Calculated properties

At the r²SCAN0 level, CuAu-I-type MnPt (remark: in its own antiferromagnetic order) shows a magnetic moment of 0.0 μB per atom.

According to HSEsol, Co1 Zr2 (space group I4/mcm) (remark: in its own antiferromagnetic order) has a magnetic moment of 0.0 μB per atom.

At the PBE+U level, Br2 Mn1 (space group P-3m1) shows a magnetic moment of 1.7 μB per atom.

At the BLYP level, L12 ScRh3 shows a magnetic moment of 0.0 μB per atom.

According to r²SCAN+rVV10, magnesiochromite (MgCr2O4) (remark: in its own antiferromagnetic order) has a magnetic moment of 0.0 μB per atom.

At the vdW-DF2 level, half-Heusler TiNiSb shows a magnetic moment of 0.0 μB per atom.

According to PBE+D3, Cu6 La4 Mn1 S10 (space group P-1) (remark: D3 may have made this false; in its own antiferromagnetic order) has a magnetic moment of 0.0 μB per atom.

At the HSE06+D3 level, Co1 Li3 Mn1 Ni1 O6 (space group C2) (remark: in its own antiferromagnetic order) shows a magnetic moment of 0.0 μB per atom.

According to vdW-DF3-opt2, MnWO4 (space group P2/c) (remark: in its own antiferromagnetic order) has a magnetic moment of 0.0 μB per atom.

At the DFT-LDA level, Ni1 O4 S1 (space group Cmcm) (remark: in its own antiferromagnetic order) shows a magnetic moment of 0.0 μB per atom.

According to MS2, cattierite (CoS2) has a magnetic moment of 0.3 μB per atom. Experiment gives it a saturation moment per atom of 0.3033 μB (pyrite, single crystal, magnetometry).

According to DFT (PBE), Mn2Al3Si3O11(OH)3 (space group P21/m) (remark: in its own antiferromagnetic order) has a magnetic moment of 0.0 μB per atom.

At the revPBE+D3 level, Co3 V1 (space group P6_3/mmc) shows a magnetic moment of 0.0 μB per atom.

At the HSEsol level, Cu2MnAl Heusler alloy (space group Fm-3m) shows a magnetic moment of 1.0 μB per atom. Experiment gives it a saturation moment per atom of 1 μB (Heusler).

At the SCAN level, Cr2GeC MAX phase (space group P6_3/mmc) (remark: in its own antiferromagnetic order) shows a magnetic moment of 0.0 μB per atom.

According to LAK, fluorite-type LaH2 (space group Fm-3m) has a magnetic moment of 0.0 μB per atom.

At the HSE06+D3 level, A15 Cr3Si (remark: in its own antiferromagnetic order) shows a magnetic moment of 0.0 μB per atom.

At the r²SCAN+D4 level, chalcopyrite MnGeP2 (remark: in its own antiferromagnetic order) shows a magnetic moment of 0.0 μB per atom.

At the RPBE level, TbFeO3 (space group Pnma) (remark: in its own antiferromagnetic order; 4f moments left out) shows a magnetic moment of 0.0 μB per atom.

According to revPBE+D3, EuZnGeS4 (space group Fddd) (remark: in its own antiferromagnetic order) has a magnetic moment of 0.0 μB per atom.

According to optB88-vdW, Heusler Rh2MnGe (space group Fm-3m) (remark: in its own antiferromagnetic order) has a magnetic moment of 0.0 μB per atom. When it is measured, the saturation moment per atom is 1.155 μB (saturation magnetisation).

According to DFT (PBEsol), Bi1 Gd1 Pd1 (space group F-43m) (remark: in its own antiferromagnetic order) has a magnetic moment of 0.0 μB per atom.

According to DFT (PBEsol), cubic perovskite BaIrO3 has a magnetic moment of 0.0 μB per atom. As measured, BaIrO3 (9R, C2/m) has a saturation moment per atom of 0.006 μB (single crystal, weak ferromagnetism, approximate, below Tc).

According to rVV10, CuSO4 (space group Pnma) (remark: in its own antiferromagnetic order) has a magnetic moment of 0.0 μB per atom.